DFT (LDA) predicts that Al3PAs2 (Imm2) has a hole mass (harmonic mean over directions) of 0.274 m_e, a shear modulus (Hill average) of 44.94 GPa, a Young's modulus (Hill average) of 113.3 GPa, a Poisson's ratio (Hill average) of 0.261 and a Vickers hardness (empirical estimate) of 6.786 GPa.
DFT-PBE gives Mn3Ni6InGa2 (P-3m1) (+2.4% biaxial strain in the (0001) plane) a strain normal to the (0001) plane of -1.442 %.
DFT-PBEsol predicts that rutile-type CuF2 (P4_2/mnm, no. 136) has a volume of 11.2 Å³ per atom. In experiments on CuF2 (P21/c), the volume is 11.45 Å³/atom (diffraction).
DFT-PBE predicts that inverse Heusler Mn2CoAl (F-43m, no. 216) (constrained to the Mn2CoSi lattice) (remark: doubtful) has a mean distance to the nearest neighbour of 2.432 Å and a mean distance from the Al site to its 8 nearest neighbours of 2.432 Å.
DFT-PBEsol gives ZnCr2O4 (I4_1/amd, no. 141) (+0.75% equibiaxial strain in (001)) a hole mass (harmonic mean over directions) of 2.360 m_e, a largest spin moment on one atom of 2.699 μB, an energy relative to the unstrained cell of 0.771 meV/atom and a mean in-plane stress, positive in tension of 1.903 GPa.
SevenNet-0 (machine-learned potential) gives CuZnO2 (P-4m2) a volume of 12.1 Å³ per atom.
DFT-HSE06 gives Mg3MnO4 (C2/m, no. 12) a net magnetic moment of 0.00 μB per atom.
GFN1-xTB (tight binding) gives Ga3PAs2 (Cm, no. 8) (uniaxial [001] strain of -2.4%) an energy relative to the unstrained cell of 3.083 meV/atom and a uniaxial stress, positive in tension of -1.762 GPa.